Relaxed structures from a DFT study of interstitial Si in LiNbO3 (R3c)

They can include metastable forms and reference structures, such as a clean host or a free molecule. Learned potentials proposed many of the starting structures, and made any amorphous part.

A periodic cell (Li16Nb16O48Si, charge +3, atomic moments summing to 0.9 μB), relaxed in r2SCAN with forces of up to 0.19 eV/Å left:
81
Lattice="-5.1376 -8.8986 0 -10.2753 0 0 -5.1376 -2.9662 -9.2559" pbc="T T T"
Li -17.965 -7.47 -9.172
Li -12.772 -7.436 -8.807
Nb -17.976 -10.463 -8.567
Nb -12.827 -10.421 -8.471
Nb -15.351 -5.998 -8.533
Nb -10.291 -5.993 -8.549
O -14.534 -10.581 -7.693
O -9.39 -10.649 -7.681
O -17.298 -8.918 -7.691
O -9.264 -7.354 -7.718
O -6.768 -6.215 -7.705
O -14.701 -4.459 -7.667
O -9.609 -4.429 -7.689
O -11.864 -2.92 -7.656
O -6.724 -2.93 -7.674
O -12.135 -8.904 -7.595
O -14.357 -7.351 -7.622
O -11.921 -6.167 -7.575
Li -7.723 -4.583 -7.124
Li -10.208 -8.955 -6.96
Li -12.844 -4.52 -6.961
Li -15.413 -8.902 -6.942
Nb -7.686 -7.514 -6.275
Nb -10.322 -2.988 -6.293
Nb -5.13 -3.027 -6.269
Nb -12.791 -7.465 -6.134
O -8.418 -5.94 -5.455
O -8.704 -8.864 -5.399
O -16.298 -7.668 -5.385
O -6.093 -4.444 -5.353
O -8.61 -3.184 -5.359
O -16.109 -10.372 -5.319
O -10.924 -10.407 -5.315
O -11.12 -7.628 -5.25
O -13.519 -5.921 -5.293
O -11.275 -4.34 -5.329
O -13.742 -3.22 -5.349
O -13.825 -8.796 -5.246
Li -15.389 -6.05 -4.689
Li -10.26 -5.931 -4.721
Li -12.88 -1.561 -4.727
Li -7.694 -1.516 -4.596
Nb -7.744 -4.495 -4.171
Nb -12.837 -4.481 -3.996
Nb -15.403 -8.951 -3.937
Nb -10.21 -8.999 -3.929
O -9.336 -4.76 -3.053
O -4.096 -1.447 -3.06
O -11.88 -9.193 -3.03
O -14.769 -7.401 -3.019
O -11.83 -5.896 -3.046
O -4.283 -4.684 -3.039
O -7.081 -3.107 -3.002
O -12.125 -2.899 -3.049
O -9.297 -1.402 -3.014
O -6.899 -8.803 -2.945
O -9.258 -7.519 -2.941
O -6.943 -6.069 -2.942
Li -12.863 -7.545 -2.352
Li -10.22 -3.042 -2.37
Li -5.178 -2.989 -2.357
Si -7.679 -7.455 -2.098
Nb -10.401 -5.974 -1.687
Nb -5.047 -5.907 -1.684
Li -7.75 -4.534 -1.639
Nb -2.511 -1.635 -1.639
Nb -7.697 -1.546 -1.607
O -8.308 -8.758 -0.903
O -6.294 -7.354 -0.889
O -8.494 -6.266 -0.907
O -13.531 -8.919 -0.737
O -11.266 -7.389 -0.749
O -13.766 -6.176 -0.698
O -10.912 -4.486 -0.711
O -5.934 -4.464 -0.712
O -8.626 -3.012 -0.735
O -3.532 -2.868 -0.701
O -11.131 -1.737 -0.732
O -6.018 -1.741 -0.748
Li -5.093 -0.068 -0.101
Li -10.295 -0.032 -0.091

A periodic cell (Li38Nb38O114Si, charge +3, atomic moments summing to 0.9 μB), relaxed in r2SCAN with forces of up to 0.11 eV/Å left:
191
Lattice="7.7065 10.3818 4.6279 12.8441 -1.4831 -4.6279 -5.1376 11.8649 -4.6279" pbc="T T T"
O 8.414 9.045 -7.718
O 6.153 10.49 -7.693
O 8.52 12.02 -7.598
Li 10.307 8.906 -6.952
Li 5.118 8.906 -6.928
Si 7.721 13.359 -6.729
Nb 10.216 5.974 -6.282
Nb 7.754 10.287 -6.292
Nb 10.346 14.915 -6.303
Nb 2.574 10.376 -6.219
O 7.105 12.065 -5.556
O 9.143 13.456 -5.55
O 6.918 14.536 -5.527
O 12.112 3.005 -5.436
O 9.26 4.574 -5.37
O 4.484 7.486 -5.353
O 9.566 7.507 -5.377
O 11.842 9.043 -5.366
O 4.269 10.19 -5.37
O 9.386 10.235 -5.359
O 1.899 11.926 -5.371
O 12.165 11.959 -5.375
O 4.163 13.455 -5.352
O 9.46 16.334 -5.367
O 11.828 17.885 -5.38
O 6.81 5.747 -5.345
O 11.891 5.755 -5.335
O 1.589 9.024 -5.337
O 6.75 9.064 -5.332
O -0.898 10.225 -5.341
O 11.888 14.668 -5.319
Li 10.262 3.019 -4.728
Li 5.164 11.872 -4.686
Li 10.271 11.896 -4.676
Li 2.58 7.412 -4.62
Li 7.708 7.417 -4.594
Li 12.831 7.434 -4.631
Li 0.019 11.887 -4.62
Li 12.848 16.314 -4.592
Nb 12.823 4.444 -4.162
Li 7.753 16.372 -4.208
Nb 7.698 4.466 -3.982
Nb -2.546 13.387 -3.957
Nb 15.387 17.799 -3.969
Nb 10.306 -0.023 -3.936
Nb 0.001 8.924 -3.908
Nb 5.125 8.906 -3.9
Nb 10.298 8.898 -3.924
Nb 2.605 13.341 -3.935
Nb 12.851 13.318 -3.892
Nb 10.279 17.816 -3.924
Nb 7.705 13.359 -3.847
O 8.735 3.017 -3.095
O 3.259 5.991 -3.054
O 5.84 10.46 -3.07
O 8.693 11.964 -3.083
O 0.901 13.152 -3.061
O 6.018 13.187 -3.066
O 11.142 13.162 -3.069
O -1.886 14.92 -3.067
O 11.274 16.446 -3.054
O 16.379 16.459 -3.056
O 10.96 19.344 -3.056
O 8.669 -0.152 -3.022
O 11.293 1.442 -2.958
O 5.827 1.524 -3.029
O 3.575 3.083 -3.049
O 11.204 4.206 -2.988
O 6.044 4.251 -3.045
O 13.479 5.839 -2.997
O 8.397 5.948 -3.029
O 0.983 7.549 -3.029
O 6.148 7.542 -3.047
O 11.278 7.521 -3.05
O -1.671 8.733 -3.025
O 3.465 8.731 -3.023
O 8.616 8.701 -3.037
O 13.734 8.658 -3.039
O 10.971 10.427 -3.038
O 16.095 10.415 -3.015
O 0.669 10.468 -3.032
O -1.637 12.037 -3.017
O 3.562 11.972 -3.035
O 13.831 11.969 -3.019
O 16.292 13.141 -3.039
O 3.236 14.898 -3.033
O 8.405 14.898 -3.033
O 13.517 14.893 -3.049
O 0.964 16.45 -3.028
O 6.159 16.436 -3.026
O 3.479 17.622 -3.034
O 8.621 17.619 -3.003
O 13.753 17.647 -3.03
O 13.595 2.857 -2.937
Li -0.029 5.918 -2.433
Li 10.296 5.926 -2.351
Li 15.378 5.963 -2.363
Li 7.697 1.447 -2.311
Li 5.141 5.936 -2.35
Li 2.557 10.387 -2.296
Li 7.713 10.368 -2.337
Li 12.857 10.36 -2.296
Li 0.022 14.797 -2.328
Li 10.297 14.827 -2.313
Li 15.402 14.814 -2.335
Li 5.12 14.855 -2.307
Li 7.719 19.291 -2.302
Nb 0.007 2.927 -1.657
Nb 10.151 3.023 -1.707
Li 12.779 4.415 -1.656
Nb 5.17 2.978 -1.622
Nb 2.57 7.413 -1.623
Nb 7.733 7.413 -1.615
Nb 12.839 7.409 -1.608
Nb 17.956 7.399 -1.62
Nb 15.439 11.843 -1.583
Nb 0.014 11.892 -1.608
Nb 5.119 11.851 -1.605
Nb 10.293 11.856 -1.606
Nb 2.564 16.305 -1.604
Nb 12.83 16.315 -1.616
Nb 5.139 20.8 -1.592
Nb 7.703 16.332 -1.525
O 1.677 2.807 -0.769
O 1.605 5.992 -0.754
O 19.566 10.478 -0.767
O 1.854 0.083 -0.694
O 4.127 1.635 -0.698
O 6.829 2.793 -0.736
O 4.469 4.505 -0.74
O 9.602 4.475 -0.69
O 11.908 5.951 -0.731
O 6.718 6.052 -0.706
O 4.25 7.231 -0.726
O 9.411 7.203 -0.736
O 14.524 7.215 -0.745
O 1.878 8.93 -0.711
O 7.034 8.931 -0.726
O 12.158 8.915 -0.704
O 17.326 8.952 -0.693
O 4.133 10.491 -0.724
O 9.281 10.501 -0.745
O 14.427 10.486 -0.722
O 1.667 11.689 -0.7
O 6.805 11.673 -0.744
O 11.958 11.667 -0.724
O 17.119 11.698 -0.686
O 4.45 13.4 -0.739
O 9.604 13.401 -0.745
O 14.726 13.381 -0.729
O 6.718 14.94 -0.716
O 1.551 14.971 -0.717
O 11.854 14.954 -0.739
O 4.235 16.127 -0.73
O 9.393 16.148 -0.714
O 1.891 17.872 -0.714
O 7.007 17.872 -0.699
O 4.149 19.427 -0.728
O 1.662 20.578 -0.748
Li 2.62 4.418 -0.104
Li 7.702 4.448 0.028
Li 5.134 8.892 -0.018
Li 10.263 8.905 0.014
Li 15.417 8.892 0.012
Li 7.71 13.334 -0.011
Li 12.841 13.336 0.005
Li 2.57 13.355 0.014
Li 5.122 17.801 -0.004
Nb 5.163 5.941 0.667
Nb 10.29 5.95 0.735
Nb 2.569 10.377 0.707
Nb 7.699 10.37 0.687
Nb 12.854 10.375 0.72
Nb 5.125 14.816 0.714
Nb 10.284 14.82 0.707
O 3.381 5.74 1.544
O 5.806 7.454 1.595
O 10.973 7.478 1.599
O 3.562 9.015 1.591
O 8.714 9.031 1.58
O 13.867 9.021 1.587
O 6.033 10.18 1.586
O 11.177 10.211 1.603
O 8.391 11.922 1.557
O 6.122 13.449 1.562
O 8.598 14.645 1.558
O 5.789 16.375 1.574
Li 7.721 7.433 2.298
Li 5.158 11.84 2.3
Li 10.277 11.885 2.289
Li 7.661 10.354 4.526

A periodic cell (Li16Nb16O48Si, charge +3, net moment 1 μB), relaxed in HSE06 with forces of up to 0.32 eV/Å left:
81
Lattice="-5.1376 -8.8986 0 -10.2753 0 0 -5.1376 -2.9662 -9.2559" pbc="T T T"
Nb -18.055 -10.308 -8.576
Nb -10.318 -5.983 -8.585
Nb -12.907 -10.328 -8.543
Nb -15.453 -5.868 -8.45
O -9.416 -10.554 -7.705
O -14.563 -10.514 -7.653
O -17.394 -8.815 -7.695
O -9.667 -4.374 -7.682
O -11.91 -2.779 -7.75
O -12.278 -8.806 -7.645
O -14.483 -7.2 -7.622
O -9.312 -7.237 -7.641
O -11.895 -6.099 -7.641
O -6.832 -6.124 -7.587
O -14.807 -4.359 -7.572
O -6.759 -2.709 -7.628
Li -12.861 -4.428 -7.085
Li -10.359 -8.876 -7.047
Li -15.48 -8.822 -7.036
Li -7.718 -4.424 -6.938
Nb -10.345 -3.024 -6.469
Nb -12.901 -7.37 -6.315
Nb -7.713 -7.386 -6.233
Nb -5.194 -2.849 -6.232
O -10.972 -10.277 -5.364
O -16.383 -7.603 -5.356
O -13.531 -5.785 -5.382
O -11.337 -4.206 -5.38
O -8.495 -8.957 -5.256
O -13.946 -8.788 -5.288
O -11.112 -7.641 -5.336
O -8.377 -5.904 -5.325
O -6.206 -4.16 -5.345
O -8.841 -3.114 -5.318
O -13.733 -2.782 -5.259
O -16.428 -10.411 -5.238
Li -10.303 -5.884 -4.718
Li -5.243 -5.875 -4.684
Li -7.748 -1.5 -4.681
Si -2.599 -1.437 -4.398
Nb -15.326 -8.866 -4.005
Nb -10.388 -8.742 -3.962
Nb -12.946 -4.523 -3.981
Li -10.37 -2.962 -3.954
Nb -7.752 -4.398 -3.914
O -6.924 -9.222 -3.204
O -12.271 -2.779 -3.234
O -4.012 -1.309 -3.223
O -4.282 -4.635 -3.07
O -9.443 -4.522 -3.054
O -11.918 -9.088 -3.006
O -14.88 -7.383 -3.007
O -9.676 -7.308 -3.012
O -11.91 -5.667 -3.025
O -6.78 -5.712 -3.038
O -7.129 -2.883 -3.043
O -9.397 -1.383 -3.015
Li -7.752 -7.408 -2.418
Li -5.159 -2.899 -2.437
Li -12.887 -7.385 -2.249
Li -10.23 -2.884 -1.864
Nb -5.219 -5.91 -1.61
Nb -10.304 -5.849 -1.584
Nb -7.745 -1.461 -1.584
Nb -2.613 -1.427 -1.536
O -13.513 -8.815 -0.762
O -11.346 -7.152 -0.756
O -3.593 -2.785 -0.764
O -8.42 -8.815 -0.717
O -6.232 -7.208 -0.73
O -13.854 -6.119 -0.745
O -8.697 -6.076 -0.695
O -5.826 -4.384 -0.703
O -10.935 -4.321 -0.696
O -6.105 -1.683 -0.732
O -11.254 -1.635 -0.678
O -8.75 -2.73 -0.639
Li -10.395 -8.841 -0.196
Li -5.157 -8.818 -0.04
Li -7.769 -4.395 -0.045
Li -2.578 -4.439 -0.039

A periodic cell (Li16Nb16O48Si, charge +3, net moment 1 μB), relaxed in DD-RSH-CAM with forces of up to 0.25 eV/Å left:
81
Lattice="-5.1376 -8.8986 0 -10.2753 0 0 -5.1376 -2.9662 -9.2559" pbc="T T T"
Nb -18.059 -10.307 -8.58
Nb -10.314 -5.986 -8.59
Nb -12.911 -10.326 -8.539
Nb -15.455 -5.869 -8.453
O -9.405 -10.567 -7.704
O -17.411 -8.819 -7.699
O -11.882 -6.108 -7.653
O -9.69 -4.376 -7.677
O -11.902 -2.76 -7.748
O -14.549 -10.53 -7.644
O -12.3 -8.805 -7.648
O -14.481 -7.184 -7.628
O -9.303 -7.214 -7.647
O -6.815 -6.143 -7.588
O -14.829 -4.364 -7.573
O -6.749 -2.686 -7.629
Li -15.48 -8.824 -7.063
Li -12.867 -4.436 -7.095
Li -10.366 -8.864 -7.042
Li -7.714 -4.43 -6.95
Nb -10.354 -3.029 -6.468
Nb -12.896 -7.362 -6.312
Nb -7.705 -7.402 -6.226
Nb -5.193 -2.842 -6.229
O -10.963 -10.279 -5.363
O -16.381 -7.618 -5.364
O -13.508 -5.786 -5.38
O -11.343 -4.198 -5.381
O -8.481 -8.959 -5.255
O -13.957 -8.777 -5.273
O -11.101 -7.665 -5.344
O -8.351 -5.922 -5.326
O -6.211 -4.139 -5.348
O -8.865 -3.127 -5.314
O -13.74 -2.776 -5.259
O -16.434 -10.418 -5.224
Li -12.891 -10.397 -4.686
Li -10.293 -5.894 -4.736
Li -5.245 -5.871 -4.681
Si -2.602 -1.44 -4.394
Nb -15.333 -8.878 -3.996
Nb -10.388 -8.75 -3.958
Nb -12.944 -4.516 -3.977
Li -10.371 -2.959 -3.964
Nb -7.754 -4.395 -3.919
O -6.927 -9.238 -3.209
O -12.291 -2.779 -3.245
O -4.006 -1.298 -3.235
O -4.267 -4.655 -3.073
O -9.43 -4.538 -3.057
O -11.909 -9.1 -3.011
O -14.914 -7.396 -3.001
O -9.698 -7.316 -3.01
O -6.775 -5.686 -3.034
O -11.908 -5.646 -3.026
O -7.154 -2.884 -3.047
O -9.401 -1.374 -3.015
Li -7.761 -7.396 -2.426
Li -5.157 -2.898 -2.434
Li -12.89 -7.384 -2.254
Li -10.225 -2.883 -1.865
Nb -10.309 -5.852 -1.591
Nb -5.221 -5.913 -1.613
Nb -7.745 -1.462 -1.589
Nb -2.611 -1.422 -1.546
O -13.492 -8.82 -0.761
O -11.354 -7.133 -0.755
O -3.602 -2.758 -0.767
O -8.399 -8.821 -0.715
O -6.241 -7.182 -0.723
O -13.869 -6.139 -0.745
O -8.716 -6.094 -0.694
O -5.804 -4.387 -0.7
O -10.913 -4.324 -0.699
O -11.268 -1.652 -0.684
O -6.119 -1.695 -0.739
O -8.754 -2.713 -0.641
Li -10.396 -8.842 -0.208
Li -7.773 -4.401 -0.055
Li -2.581 -4.433 -0.051
Li -5.158 -8.823 -0.044
